Calculated properties

Q: What does rigid-ion Morse (force field) give for Ba2SrO3 (P-3m1, trigonal) (remark: without LO-TO splitting)?
A: The maximum zone-center phonon frequency (no LO-TO splitting) is 437 1/cm.

Task: estimate the Vashishta (force field) result for α-cristobalite SiO2 (remark: without LO-TO splitting).
Answer: maximum zone-center phonon frequency (no LO-TO splitting) 593 1/cm
In the lab, SiO2 (P41212) shows a highest zone-centre phonon of 1196 cm⁻¹ (powder, infrared spectroscopy).

Q: What does GFN1-xTB (tight binding) give for MoNbS4 (P-6m2) (+2.4% biaxial strain in the (0001) plane) (remark: without LO-TO splitting)?
A: The maximum zone-center phonon frequency (no LO-TO splitting) is 385 1/cm.

Task: estimate the r2SCAN+SOC result for TaZn2 (Fd-3m, cubic) (remark: without LO-TO splitting).
Answer: maximum zone-center phonon frequency (no LO-TO splitting) 338 1/cm

Task: estimate the LDA result for K5AgS3 (P-62m, hexagonal) (remark: without LO-TO splitting).
Answer: maximum zone-center phonon frequency (no LO-TO splitting) 272 1/cm

Task: estimate the Stillinger-Weber (force field) result for Hg2STe (P3m1) (on the lattice of Cd2STe) (remark: without LO-TO splitting).
Answer: maximum zone-center phonon frequency (no LO-TO splitting) 327 1/cm

Q: What does PET-OMat-S (machine-learned potential) give for Pt2Ni2SiGe3 (Pm, monoclinic) (remark: without LO-TO splitting)?
A: The maximum zone-center phonon frequency (no LO-TO splitting) is 366 1/cm.

Task: estimate the PET-OMat-S (machine-learned potential) result for Zr2FeCu3 (R-3m) (remark: without LO-TO splitting).
Answer: maximum zone-center phonon frequency (no LO-TO splitting) 310 1/cm